Calculated properties

## Sc3IrZn2 (Cmmm)
r2SCAN results
ratio of the two largest principal plasma energies (smaller/larger): 0.92
planar-surface αs: 46 %
daylight transmittance at a film thickness of 10 nm: 31 %
plasmonic figure of merit −ε′/ε″ at 633 nm: 0.09
reflectance R at λ = 633 nm: 52 %
reflectance contrast between polarisations at 633 nm: 8 points

## NiAs-type AlP (P63/mmc), (11-20) surface
r2SCAN results
surface energy per unit area: 0.8 J/m2

## BaMg4Ag (Pmma), (211) facet
r2SCAN results
surface energy per unit area: 0.6 J/m2

## FeSn2 (P6_222), (0001) facet
r2SCAN results
workfunction: 4.4 eV

## Zr5Te6 (P-3m1)
PBEsol results
heat of formation: -1.0 eV/atom

## orthorhombic In2Mo3O12
r2SCAN results
density: 3.74 g/cm3
signed distance to the hull of all other phases (positive above): -38 meV per atom
cohesive energy Ec: 5.32 eV/atom

## W7Mo (R-3m)
r2SCAN results
volume per atom: 16 Å^3/atom

## sodalite-type Ca4Al6O12S (I-43m)
r2SCAN+rVV10 results
K0: 97 GPa

## Be5Te3Se2 (C2), gap: HSE06, wavelength: 292, thickness: 500
an independent-particle absorption spectrum (r2SCAN, shifted to HSE06's gap) results
theoretical absorption onset offset E_onset − Eg: 1.20 eV
refractive index at a wavelength of 292 nm: 3.37
birefringence value (Δn) at λ = 292 nm: 0.023

## CdZn4Te5 (I-4m2)
HSE06 results
theoretical minimum vertical gap between the valence and conduction bands: 2.08 eV

## mitrofanovite Pt3Te4
the bands' velocities (r2SCAN, with PBEsol's spin-orbit correction) results
plasma energy ħω_p (r2SCAN): 3.76 eV

## Pd5Te (C2/m)
r2SCAN+rVV10 results
density: 11.41 g/cm3
signed distance to the hull of all other phases (positive above): -15 meV per atom
cohesive energy Ec: 4.32 eV/atom
electronic DOS g(EF): 0.52 per eV per atom

## Co2FeO4 (Imma)
r2SCAN+U, with HSE06's ε∞ results
highest zone-centre phonon wavenumber with the longitudinal-optical (LO) correction: 685 cm-1
inverse effective dielectric constant (1/ε∞ − 1/ε_0): 0.0985

## defect chalcopyrite CdGa2Te4
DD-RSH-CAM with spin-orbit coupling results
theoretical E_gap: 1.9 eV

## ScRu4Sn3 (Im-3m)
r2SCAN results
heat of formation: -0.4 eV/atom

## orthorhombic SiP2 (Pbam)
HSE06 results
theoretical E_gap: 1.9 eV
experiment: optical gap = 1.89 eV (300 K, optical absorption)

## Li2GeN2 (P2_1/c)
r2SCANh results
optical permittivity ε_opt: 4.34
lowest optical phonon frequency at Γ: 83 cm-1
highest zone-centre phonon wavenumber with the longitudinal-optical (LO) correction: 855 cm-1

## CuHg2AlS4 (I-42m)
r2SCAN+rVV10 results
G-modulus: 20 GPa
Young modulus: 54 GPa

## Ca4HfZrO8 (Pbam)
r2SCAN results
G-modulus: 75 GPa
Young modulus: 189 GPa

## HfCo3Al2 (P-3m1)
r2SCAN, from the Fermi surface results
average plasma frequency: 3.06 eV

## MgGa2N2 (R-3m)
HSE06 results
theoretical minimum vertical gap between the valence and conduction bands: 2.76 eV

## BaMg5Al2 (Immm)
r2SCAN results
magnetic moment: 0.0 Bohr magnetons per atom

## Ca3MgTe4 (Cmmm)
HSEsol results
magnetic moment: 0.0 Bohr magnetons per atom

## La2PtO4 (Cmce)
r2SCAN results
G-modulus: 30 GPa
Young modulus: 85 GPa